Calculated properties

Calculations on Ni3In2Bi (space group P-6m2) with r²SCAN (remark: doubtful) yield a DOS near EF (about ±0.2 eV) of 0.417 states/eV per atom. Calculations on Ba3CaFeRuO9 (space group P3m1) with vdW-DF-cx+U yield a magnetic moment of 0.40 μ_B/atom. Calculations on YScAs2 (space group R-3m) with PET-OMAD-S (machine-learned potential) yield an incompressibility of 84 GPa. With HSEsol, we obtain for ordered Sr0.5Ca0.5RuGe (space group P4mm, no. 99) a mean atomic volume of 21.4 Å^3/atom. With PET-OMat-S (machine-learned potential), we obtain for Zr3Ti3Si2P (space group P-62m) a formation energy of -0.94 eV atom⁻¹. With GGA-PBEsol, we obtain for K2AuBr4 (space group P4/mmm, no. 123) a Voigt–Reuss–Hill shear modulus of 6.66 GPa, an E_Hill of 17.00 GPa, a second-order elastic constant C11 of 25.42 GPa, a second-order elastic constant C12 of 9.80 GPa, a second-order elastic constant C13 of 6.14 GPa and a second-order elastic constant C33 of 20.23 GPa. Calculations on Lu2Mg (space group P6_3/mmc, no. 194) with r²SCAN yield a calculated density of 7.640 g/cm^3, an average nearest-neighbor distance of 3.155 Å, a cell parameter a of 5.278 Å, a unit-cell parameter c of 6.744 Å and an average nearest-neighbor distance at the 11-coordinate Mg site of 3.344 Å. Calculations on CaBePH (space group P3m1, no. 156) with HSE yield a calculated energy band gap of 1.85 eV. Calculations on Zr3PbO8 (space group I-42m, no. 121) with AK13 yield a calculated energy band gap of 2.75 eV. Calculations on As4Se3 (space group R-3m) (at 4.5 GPa) with rVV10 (remark: without LO-TO splitting) yield a highest Γ-point phonon frequency of 260 cm⁻¹. Calculations on NiCuIn (space group Amm2, no. 38) with GGA-PBEsol yield an incompressibility of 117 GPa. With HSE, we obtain for Ca2PdSe (space group R-3m, no. 166) a calculated energy band gap of 0.56 eV. With TM, we obtain for cubic strontium nickelate a DOS near EF (about ±0.4 eV) of 0.958 states/eV per atom and a highest spin moment of any atom of 0.537 μB. As measured, unstrained NiCN2 (P63/mmc) has a volume of 9.98 Å³/atom (293 K, diffraction). With r²SCAN, we obtain for NiCN2 (nickel carbodiimide) (space group R-3m, no. 166) (-1.5% biaxial strain in the (0001) plane) a mean atomic volume of 9.6 Å^3/atom. Calculations on ordered Sn0.2Si0.8 (space group C2/m, no. 12) with GFN1-xTB (tight binding) yield a mean atomic volume of 23.6 Å^3/atom. Calculations on ThNBr (thorium nitride bromide) (space group P4/nmm, no. 129) (-1% biaxial strain in the (001) plane) with HSE (remark: doubtful: it relaxed to a cell whose proportions differ from the given one's by over 8%; without LO-TO splitting) yield a highest Γ-point phonon frequency of 623 cm⁻¹. With HSE, we obtain for L1₁-ordered PtCu a lowest zone-center optical phonon frequency (negative if imaginary) of 105.2 cm⁻¹. As measured, CaAl2Si2O8 (anorthite, P-1) has a formation enthalpy of -3.3756 eV/atom (298.15 K). With LDA, we obtain for CaAl2Si2O8 (space group P-3) (remark: doubtful: it includes the strain energy of another functional's geometry) a formation energy of -3.36 eV atom⁻¹. Calculations on MnFeS2 (space group P-4m2, no. 115) with vdW-DF-cx yield a DOS near EF (about ±0.2 eV) of 0.965 states/eV per atom, an average electron speed at the Fermi level of 2.199 10⁵ m/s, a near-EF spin polarization of -44.89 % and a highest spin moment of any atom of 1.012 μB. With LDA, we obtain for HfPdGe (space group P6_3mc, no. 186) a DOS near EF (about ±0.2 eV) of 0.268 states/eV per atom. Calculations on NaVCl6 (space group R-3, no. 148) with BEEF-vdW yield a formation energy of -1.28 eV atom⁻¹. With GGA-PBEsol, we obtain for Cu2NiPt (space group P4/mmm, no. 123) a second-order elastic constant C33 of 262.8 GPa, a second-order elastic constant C44 of 103.1 GPa, a Poisson's ratio (Hill) of 0.352, a longitudinal acoustic velocity (polycrystalline average) of 4.836 km s⁻¹, a S-wave velocity of the polycrystalline material of 2.308 km s⁻¹ and a θD from the mean sound velocity of 336.8 K. Calculations on PbTe (lead telluride) (space group P6_3/mmc, no. 194) (-0.8% uniaxial strain along [11-20]) with GAM yield a lowest zone-center optical phonon frequency (negative if imaginary) of -57.11 cm⁻¹. Calculations on Ca2YAgSe4 (space group P2/m) with HSE yield an average bond length from Ca to its 6 closest atoms of 2.956 Å.